Simulation summary

## OsYBaO₆ (P312, No. 149)
r²SCAN results
shortest Os–O distance: 1.89 Å
shortest Y–O distance: 2.24 Å
shortest Ba–O distance: 2.70 Å

## RbAtF₂ (R3̄m, No. 166)
HSE results
computed energy band gap: 2.8 eV

## CrAlSe₃ (Cmc2₁, No. 36)
r2SCAN+rVV10 results
saturation magnetic polarisation J_s: 0.31 T

## Ca₆N₂Se₃ (R3̄c, No. 167)
r²SCAN results
computed smallest direct gap: 2.28 eV

## magnesium hafnate (Cmcm, No. 63)
r²SCAN results
electron density-of-states effective mass: 0.41 m_0
conduction-band effective DOS at room temperature: 6.7e+18 per cm³
CB1–CB2 separation: 0.63 eV
hole effective mass m_p*: 1.3 m_0
effective hole mass for density of states calculations: 1.1 m_0
effective valence band density of states (300 K): 3e+19 per cm³

## BaPF₇ (P1̄, No. 2)
r2SCAN with spin–orbit coupling results
hole-band spin splitting: 0.00 meV
spin-splitting coefficient α_VB: 0.00 eV Å
magnitude of the conduction-band spin splitting: 0.00 meV
linear spin-splitting coefficient of the conduction band: 0.00 eV Å

## lithium peroxide (R3m, No. 160)
HSE results
computed energy band gap: 4.2 eV
measured: Li2O2 (P63/mmc): optical gap = 3.0 eV (powder, 295 K, UV/Vis diffuse reflectance)

## Be₂Rb₂Si₂O₇ (Pnn2, No. 34)
r²SCAN results
electron density-of-states effective mass: 0.50 m_0
conduction-band effective DOS at room temperature: 8.9e+18 per cm³
CB1–CB2 separation: 1.45 eV
hole effective mass m_p*: 4.0 m_0
effective hole mass for density of states calculations: 3.8 m_0
effective valence band density of states (300 K): 1.9e+20 per cm³

## C₉H₁₀O₄ (P1̄, No. 2)
r2SCAN+rVV10 results
energy above hull (E_hull): 214 meV per atom
cohesive energy E_c: 4.90 eV per atom
ρ: 1.55 g/cm^3

## Ni₄ScLa (F4̄3m, No. 216)
r²SCAN results
400–700 nm absorption cross section per volume of a sphere in water in the small-particle limit: 13 μm²/μm³
700–1350 nm absorption cross section per volume of a sphere in water in the small-particle limit: 4.0 μm²/μm³

## SnZn₃ (P1̄, No. 2)
r²SCAN results
ε_2^inter(3 eV): 19
ε_2^inter(5 eV): 3.2

## AlGa₄Pd₃La₂ (P4̄m2, No. 115)
r²SCAN results
formation enthalpy: -0.8 eV per atom